{"formula": "Cu2 Pt3 Sr1", "sg": "P6/mmm, hexagonal", "xc": "r2SCAN meta-GGA", "mean energy of a set of vacancies [eV]": 1.53}
{"formula": "Se1 Zr2", "sg": "Pnnm, orthorhombic", "xc": "r2SCAN meta-GGA", "volume [Å³ per atom]": 20.3, "lab value": "volume 19.98 Å³/atom (diffraction)"}
{"formula": "CoNi7Si8", "sg": "P-1", "case": "interstitial Si", "xc": "r2SCAN meta-GGA", "change of the cell's net moment with one Si atom added [μB]": 0.00}
{"formula": "AgTaP2O6(P2O7)", "sg": "P212121", "case": "start: HSE06", "xc": "G₀W₀@HSE06", "least direct gap by G0W0 from HSE06 [eV]": 5.41, "excess of the least direct gap over the band gap by G0W0 from HSE06 [eV]": 0.00}
{"formula": "Ge4 Se9", "sg": "Pca2₁, orthorhombic", "xc": "HSE06+D3", "computed least direct gap [eV]": 2.22, "computed band gap with spin-orbit coupling [eV]": 2.18, "density [g/cm³]": 4.67, "energy above competing phases [meV/atom]": 14}
{"formula": "La4Ir2Te", "sg": "R-3m", "case": "(0001) surface", "xc": "RPBE", "adsorption energy of whole N2 in RPBE [eV]": -0.08}
{"formula": "(013) Ba1 Co1 O5 Sm2 surface", "sg": "Immm, orthorhombic", "xc": "r²SCAN+U", "adsorption energy of H on an anion [eV]": 0.17}
{"formula": "As1 Cu1 Te1", "sg": "C2/m, monoclinic", "xc": "r²SCAN+rVV10", "shear modulus [GPa]": 12, "Young's modulus [GPa]": 33}